First-principles data

At the PBEsol level, Ga₃Al₃N₅Sb (Cm) shows a mean atomic volume of 13.3 Å³ per atom.
At the PBE level, Mn2Ir4HgGe (R-3m) (-3% biaxial strain in the (0001) plane) shows a mean atomic volume of 14.6 Å³ per atom.
At the PBEsol level, Ta₃V (P2/m) (-1.6% biaxial strain in the (001) plane) shows a mean atomic volume of 16.4 Å³ per atom.
According to MACE-MPA-0 (machine-learned potential), CaSrSn2O6 (P4/mmm) has a mean atomic volume of 13.7 Å³ per atom.
At the PBEsol level, IrSn2 (Fm-3m) shows a mean atomic volume of 21.3 Å³ per atom. When IrSn2 (Fm-3m) is measured, the volume is 21.22 Å³/atom (diffraction).
At the GFN1-xTB (tight binding) level, wurtzite germanium carbide (P6₃mc) shows a mean atomic volume of 12.4 Å³ per atom.
At the revPBE level, hcp Co (P63/mmc) shows a mean atomic volume of 11.1 Å³ per atom. When Co (P63/mmc) is measured, the volume is 11.07 Å³/atom (diffraction).
At the MACE-MPA-0 (machine-learned potential) level, Au₃Ag₃Sn₂ (Pmm2) shows a mean atomic volume of 19.6 Å³ per atom.